Calculated properties

When LiTiPdTl (F-43m) is calculated with BEEF-vdW, the cell volume per atom is 17 A^3/atom.

We ran GGA-PBEsol on Ba₂AlO₃Br (P4/nmm) and found that its elastic Debye temperature θD is 277.1 K.

We ran r²SCAN on 10H-SiC (P3m1) (+0.5% uniaxial strain along [0001]) (remark: without LO-TO splitting) and found that its ω_max(Γ) is 957 cm^-1. Experiment gives unstrained SiC (3-layer polytype, F-43m) a highest zone-centre phonon of 795 cm⁻¹ (Raman).

When Cd₂HgZnSe₄ (I4̄) is calculated with HSE, the mh* (harmonic average over directions) is 0.229 m_0 and the excess enthalpy over a mechanical mixture of I4̄2m Hg₃ZnSe₄ and I4̄2m Cd₃ZnSe₄ is 0.784 meV per atom.

We ran LDA on V2NiSi2 (P4/mbm) and found that its E_form is -0.5 eV/atom.

We ran r²SCAN on Rb2SBr4I2 (C2/m) and found that its crystal density is 4.072 g/cm³, its ⟨dNN⟩ is 2.833 angstrom, its lattice parameter along the a axis is 13.10 angstrom, its cell length b is 7.713 angstrom, its lattice parameter c is 7.733 angstrom and its lattice angle β of the conventional cell is 125.8 degrees.

When RbKMgGeO₄ (I4̄) is calculated with SevenNet-l3i5 (machine-learned potential), the bulk modulus B is 54 GPa.

We ran GGA-PBEsol on InAl₂P₂As (I4̄m2) and found that its bulk modulus B is 75 GPa.

When ScNbCo4 (F-43m) is calculated with optPBE-vdW, the E_form is -0.3 eV/atom.

We ran rev-vdW-DF2 on TaVSi₄ (Cm) (constrained to the TaNbSi₄ lattice) and found that its theoretical electronic band gap is 0.0 eV.

We ran PET-OMAD-S (machine-learned potential) on Zn₃Cd₂In₂S₈ (F222) and found that its E_form is -0.7 eV/atom.

We ran HSE on HfTi5C3N3 (P4mm) and found that its average DOS within approximately ±0.4 eV of the Fermi level is 0.244 states/eV per atom.

When TaNO (C2/m) ((001) biaxial strain, ε = -2.4%) is calculated with CHGNet 0.3.0+D3(BJ) (machine-learned potential), the cell volume per atom is 13 A^3/atom. In experiments on unstrained TaNO (C2/m), the volume is 13.51 Å³/atom (diffraction).

When Na3Sc2AlSb3H3 (R3) is calculated with HSE, the E_form is -0.4 eV/atom.

We ran PET-OMAD-S (machine-learned potential) on Hf₂SnC (hafnium tin carbide) (R3m) and found that its frequency of the lowest Γ-point optical mode (negative values denote imaginary frequencies) is 71.65 cm^-1.

When RbMgAs (P4/nmm) is calculated with PBEsol+D3, the E_form is -0.7 eV/atom.

When PbTe₃ (P4/mmm) is calculated with SevenNet-0 (machine-learned potential), the polycrystalline shear modulus in the Voigt-Reuss-Hill approximation is 14.16 GPa, the aggregate Young's modulus Y (VRH) is 38.12 GPa, the elastic constant C11 is 63.07 GPa, the elastic constant C12 is 45.34 GPa, the elastic constant C13 is 15.41 GPa and the elastic constant C33 is 93.30 GPa.

When MgAl2TiO6 (R3) (-3.6% uniaxial strain along [0001], other dimensions held) is calculated with GW (G₀W₀@HSE06), the theoretical electronic band gap is 6.4 eV.

When Ca₃Zn₃BiAs₂H₃ (R3) (constrained to the Ca₃Zn₃BiSb₂H₃ lattice) is calculated with r²SCAN (remark: doubtful), the mean electronic dielectric constant ε∞ is 10.54 and the directionally averaged long-wavelength refractive index is 3.247.

We ran GGA-PBEsol on NbVPd₈ (Cmmm) and found that its elastic Debye temperature θD is 352.6 K.

When hexagonal close-packed iridium is calculated with GFN1-xTB (tight binding), the cell volume per atom is 15 A^3/atom. When Ir (Fm-3m) is measured, the volume is 14.15 Å³/atom (diffraction).

When Y₂GeSi₂ (Immm) is calculated with HSE12s (remark: without LO-TO splitting), the ω_max(Γ) is 400 cm^-1.

When Ca₂Sn (dicalcium stannide) (Fm3̄m) (constrained to the Ca₂Ge lattice) is calculated with M08-SO, the theoretical Eg (direct) is 2.870 eV. When unstrained Ca2Sn (Pnma) is measured, the band gap is 0.9 eV (298 K, from conductivity slope or optical absorption edge, not stated which).

We ran r²SCAN on La₃ZnIn₂ (P4/mmm) and found that its cell volume per atom is 29 A^3/atom.

We ran GW (G₀W₀@PBEsol) on Na₂SrBiF (P4/mmm) and found that its theoretical electronic band gap is 1.0 eV.

We ran HSE on CaAuBi (P63mc) (on the lattice of CaAuSb) and found that its theoretical electronic band gap is 0.0 eV.

When Au₉CdIn₂ (P3̄m1) is calculated with HSE, the bulk modulus B is 125 GPa.

We ran r²SCAN on In₃Ga₃As₂Sb₄ (P3m1) (constrained to the In₃Al₃As₂Sb₄ lattice) (remark: without LO-TO splitting) and found that its ω_max(Γ) is 246 cm^-1.

When HfTiNS (P6₃mc) is calculated with r²SCAN, the E_form is -1.7 eV/atom.

We ran rev-vdW-DF2 on Li₂In₂S₃Se (C2) and found that its theoretical Eg (direct) is 1.959 eV.

We ran r²SCAN+rVV10 on Ti₃Se₂ (I4/mmm) and found that its cell volume per atom is 19 A^3/atom.

We ran GGA-PBEsol on Hf₂GePtS₈ (C2/m) and found that its E_form is -0.9 eV/atom.